DFT results

According to r2SCAN+rVV10, monoclinic KY2InSe4 (P2/m, monoclinic) has a calculated band gap Eg of 1.08 eV.
According to DFT (PBEsol), monoclinic Lu4Hf6Ga2N5 (C2/m, monoclinic) has a magnetization M of 0.00 μB per atom.
According to a fit to the RPA's screening (on r2SCAN's bands), orthorhombic cesium lead tribromide (Pnma, orthorhombic) has a screening parameter μ of 1.10 Å⁻¹.
According to r2SCAN+U+rVV10, the orthorhombic WB2O6 (001) surface (P2_12_12, orthorhombic) has a specific surface energy of 0.39 J/m².
At the r2SCAN+rVV10 level, tetragonal hafnium diantimonide (I4/mcm, tetragonal) shows a bulk modulus B of 99 GPa.
At the vdW-DF-cx level, monoclinic LaBi3S8 (Cm, monoclinic) shows a volumetric mass density of 5.96 g/cc and a decomposition energy ΔEd (compound minus competing phases) of 41 meV atom⁻¹.
According to r2SCAN meta-GGA, the cubic Tl2Ge2O7 (211) surface (Fd-3m, cubic) has a specific surface energy of 1.15 J/m².
At the r2SCAN meta-GGA level, the (010) surface of Ti2TaSiB2 (Cmcm) shows a specific surface energy of 2.74 J/m².
According to derived from HSE06, and from the study of doping limits (r2SCAN, against HSE06's band edges), tetragonal Zn4PSeSBr (I-4, tetragonal) has a separation of the n-type and p-type Fermi-level pinning energies of 0.60 eV.
According to r2SCAN meta-GGA, Gd2NH3 (I-42d) has a formation enthalpy of -1.01 eV atom⁻¹.
At the r2SCAN meta-GGA level, the monoclinic TaSbO5 (110) surface (P2_1/c, monoclinic) shows a specific surface energy of 1.19 J/m².
At the r2SCAN meta-GGA level, the orthorhombic AlZr3Ge2Te3 (010) surface (Pmmn, orthorhombic) (remark: on (010), nearest to Ge and Zr) shows a dissociation barrier of adsorbed H2 (r2SCAN) of 0.27 eV, a r2SCAN transition-state energy for H2 dissociation of -0.04 eV and a r2SCAN dissociative adsorption energy of H2 (adjacent fragments) of -0.90 eV.
According to r2SCAN meta-GGA, MgNb2O6 (P-3) has a calculated band gap Eg of 3.93 eV. Measurements on MgNb2O6 (Pbcn) find an optical gap of 4.2 eV (single crystal, 15 K, optical absorption edge).
At the r2SCAN meta-GGA level, monoclinic Li10Lu10O19 (P2_1/m, monoclinic) shows a shear modulus G of 70 GPa and a modulus of elasticity of 177 GPa.
At the HSE06 hybrid DFT level, orthorhombic RbW2O6 (Cmmm, orthorhombic) shows a calculated band gap Eg of 0.00 eV.
At the r2SCAN+rVV10 level, hexagonal Ba2SrAgAsTe2 (P6_3/mmc, hexagonal) shows a volumetric mass density of 5.55 g/cc, a decomposition energy ΔEd (compound minus competing phases) of 24 meV atom⁻¹ and an atomisation energy per atom of 4.10 eV atom⁻¹.
At the r2SCAN meta-GGA level, GeTe (R-3m) shows a shear modulus G of 16 GPa and a modulus of elasticity of 38 GPa. When GeTe (R3m) is measured, the shear modulus is 20 GPa (resonant ultrasound spectroscopy at room temperature) and the Young's modulus is 50.9 GPa (resonant ultrasound spectroscopy at room temperature).
According to r2SCAN+U+rVV10, columbite-type nickel metavanadate has a formation enthalpy of -2.10 eV atom⁻¹.
According to r2SCAN meta-GGA, hexagonal Ti2TaAu2N2 (P6_3/mmc, hexagonal) has a bulk modulus B of 208 GPa.
According to r2SCAN meta-GGA, hexagonal Ti8Mo8C16H (P-6m2, hexagonal) (nonmagnetic calculation) has a volumetric mass density of 6.87 g/cc, an atomisation energy per atom of 6.83 eV atom⁻¹ and a density of states at the Fermi energy of 0.105 per eV per atom.
According to HSE06 hybrid DFT, IrZnGa2 (P42/mnm) has a formation enthalpy of -0.53 eV atom⁻¹.
At the r2SCAN meta-GGA level, the tetragonal EuGa14SiAs16 (101) surface (I-42m, tetragonal) shows a specific surface energy of 0.60 J/m².
At the HSE06 hybrid DFT level, hexagonal Ca6SnO8 (P6_3/mmc, hexagonal) shows a formation enthalpy of -2.74 eV atom⁻¹.
At the r2SCAN+rVV10 level, monoclinic CsAsO3 (P2_1/c, monoclinic) shows a bulk modulus B of 26 GPa.